Computed values

hexagonal TbCu2Al3 (#191)
functional: PET-OMat-S (machine-learned potential)
remark: without LO-TO splitting
highest optical phonon frequency at Γ: 435 1/cm

trigonal InAuNiSn (#156), +1.5% (11-20) biaxial strain
functional: PBEsol
bulk resistivity at room temperature: 9.2 micro-ohm cm

tetragonal PtCu2Al (#123)
functional: PBEsol
formation enthalpy: -0.49 eV atom⁻¹

monoclinic BiO2 (#15), +3% strain applied along the [001] axis
functional: PBEsol
average volume per atom: 14.5 A^3/atom
lab value: unstrained BiO2 (C2/c): volume = 13.98 Å³/atom (diffraction)

Co2Al2Si (P-3m1), -2% uniaxial strain along [0001]
functional: PBEsol
lowest Γ-point phonon frequency excluding acoustic modes (imaginary reported as negative): 234.8 1/cm

cubic RuAl2 (#225)
functional: PBEsol
lowest Γ-point phonon frequency excluding acoustic modes (imaginary reported as negative): 262.8 1/cm

orthorhombic Rb2MgICl3 (#71)
functional: r2SCAN+D3(BJ)-ATM
average volume per atom: 33.3 A^3/atom

tetragonal Rb3AuBr2 (#139), same cell size and shape as Rb3AuI2
functional: DD-r2SCANH
computed smallest direct gap: 5.017 eV

trigonal MgHgS2 (#156)
functional: PBEsol
effective mass of electrons: 0.11 m_e

ferroelectric orthorhombic ZrO2, -0.5% (010) biaxial strain
functional: HSE06+BSE
BSE refractive index at 589 nm: 2.346
lab value: unstrained ZrO2 (phase not stated): refractive index = 2.13

rhombohedral ZrSHCl (#160)
functional: HSE06+D3(BJ)
computed band gap: 3.01 eV

rhombohedral InGa4Sb5 (#160), 6 GPa
functional: PBEsol
remark: without LO-TO splitting
highest optical phonon frequency at Γ: 245 1/cm

CsSrCl3 (P4/mbm)
functional: HSE06
formation enthalpy: -2.47 eV atom⁻¹

SrZn2Ge2 (P-3m1)
functional: PBEsol
ρ × λ parallel to the c axis: 23.89 10⁻¹⁶ Ω m²

hexagonal ScGa2 (#191)
functional: r2SCAN
average DOS within approximately ±0.2 eV of the Fermi level: 0.368 states/eV per atom
average Fermi velocity: 6.138 10⁵ m/s
unscreened plasma energy averaged over polarisation directions: 4.845 eV
ab-plane unscreened plasma frequency: 4.329 eV
Drude plasma energy ħω_p along the c axis: 5.739 eV
directionally averaged resistivity–mean free path product: 14.64 10⁻¹⁶ Ω m²

Cd3Zn3SeTe5 (P3m1), at 2 GPa
functional: HSE06
remark: without LO-TO splitting
highest optical phonon frequency at Γ: 228 1/cm

orthorhombic CsBi2F7 (#65)
functional: optB88-vdW
θD from elastic constants: 222.9 K

monoclinic NaAlTe2 (#5)
functional: LDA
average volume per atom: 42.5 A^3/atom

monoclinic SeF4 (#4)
functional: HSE06+D3(BJ)
remark: doubtful: this method may have relaxed the cell to another structure than the given one
lowest Γ-point phonon frequency excluding acoustic modes (imaginary reported as negative): 16.84 1/cm

Sc2Rh3Ge (R-3m)
functional: PBEsol
computed band gap: 0.00 eV

β-Si3N4, +1.5% (0001) biaxial strain
functional: r2SCAN+rVV10
elastic strain energy: 8.215 meV per atom
⟨σ∥⟩ (tension positive): 8.664 GPa

rhombohedral Cu2SnCl6 (#146), +1.5% (0001) biaxial strain
functional: r2SCAN+D3(BJ)-ATM+SOC
average volume per atom: 23.6 A^3/atom

tetragonal Mg2SiSe4 (#121)
functional: r2SCAN+D4
ε∞ (isotropic average): 4.604
long-wavelength index of refraction (isotropic average): 2.146
signed birefringence (nε − nω): 0.008

hcp Ca
functional: HSE06
average DOS within approximately ±0.4 eV of the Fermi level: 0.975 states/eV per atom

tetragonal YMn2Ga2C (#123), uniaxial [100] strain of -3%, laterally clamped
functional: r2SCAN
magnetic moment per atom: 0.87 Bohr magnetons per atom

Ti2AuNiAl2 (P-6m2)
functional: PET-OMat-S (machine-learned potential)
remark: without LO-TO splitting
highest optical phonon frequency at Γ: 341 1/cm

tetragonal MgZnGa6 (#123)
functional: r2SCAN+D3(BJ)
average DOS within approximately ±0.2 eV of the Fermi level: 0.322 states/eV per atom

orthorhombic MgHg3S2Se2 (#42)
functional: LDA
average volume per atom: 25.8 A^3/atom

monoclinic PbZn4S3Se2 (#12)
functional: GW (G0W0@r2SCAN)
computed smallest direct gap: 1.129 eV

LiHgBiF6 (P3)
functional: r2SCAN
remark: doubtful: two programs disagree under PBEsol
total (electronic + ionic) dielectric constant: 35.6

cubic PdSn2 (#225)
functional: r2SCAN-L
average volume per atom: 23.1 A^3/atom
lab value: PdSn2 (I41/acd): volume = 21.37 Å³/atom (diffraction)

tetragonal Cu2FeSiS4 (#121)
functional: PBEsol
remark: not the ground state
VRH shear modulus G: 33.02 GPa
Young's modulus (Voigt–Reuss–Hill average): 88.59 GPa
elastic tensor component C11: 118.8 GPa
elastic tensor component C12: 85.78 GPa
elastic tensor component C13: 76.60 GPa
elastic tensor component C33: 122.3 GPa